First-principles data

* high quartz (SiO2), +2.4% (10-10) biaxial strain, out-of-plane dimension fixed: DFT-PBEsol electron effective mass m* 0.51 mₑ; vs experiment: SiO2 (amorphous): electron mass = 0.5 m_e (film, tunnelling effective mass, thermally grown thin oxide, Fowler-Nordheim tunnelling)
* BiFeO3 in No. 160: DFT-PBE electron effective mass m* 2.05 mₑ
* ZnCd2WN4 in Pc, -1.5% biaxial strain in the (001) plane: DFT-PBEsol electron effective mass m* 0.77 mₑ
* AlGa3O6 in No. 8, +2% axial strain along [001] at fixed cross-section: DFT-PBE electron effective mass m* 0.25 mₑ
* Hf4Zr2SiGeO16 in No. 115: DFT-PBEsol electron effective mass m* 0.53 mₑ
* defect chalcopyrite CdGa2Te4 in No. 82, (100)-plane biaxial strain: -2%: DFT-PBEsol electron effective mass m* 0.30 mₑ
* columbite TiO2, under uniaxial strain of -1% in the [010] direction: DFT-PBEsol (remark: doubtful) electron effective mass m* 1.95 mₑ; vs experiment: unstrained TiO2 (anatase, I41/amd): electron mass = 1 m_e (approximate)
* wurtzite ZnS in P63mc: PW91 electron effective mass m* 0.18 mₑ; vs experiment: electron mass = 0.28 m_e (experimental value quoted from Madelung's 1992 compilation)
* LiAlTi2O6 in No. 25, under 9 GPa: DFT (LDA) (remark: doubtful) electron effective mass m* 3.56 mₑ
* Li6SbBi in No. 166, (0001)-plane biaxial strain: +0.5%: DFT-PBEsol electron effective mass m* 0.35 mₑ
* BaCuSeF in No. 129: r²SCAN+D3(BJ) electron effective mass m* 0.42 mₑ
* Cd2Zn3S3Se2 in No. 160: WC electron effective mass m* 0.11 mₑ
* ZnSiN2 in No. 160: SCAN electron effective mass m* 0.25 mₑ
* Zn4Ga2O7 in No. 194, +1.5% axial strain along [11-20] at fixed cross-section: DFT-PBEsol electron effective mass m* 0.17 mₑ
* AsF5 in No. 194: DFT-r2SCAN electron effective mass m* 0.82 mₑ
* Li8HfO6 in R-3: TASK electron effective mass m* 1.84 mₑ